First-principles data

[GGA-PBEsol] LuCuCdAs2 (P3m1): volume per atom = 21.1 Å^3/atom
[DFT-LDA] C10H8 (P21/c): volume per atom = 8.5 Å^3/atom [observed: volume 10.22 Å³/atom (173 K, diffraction)]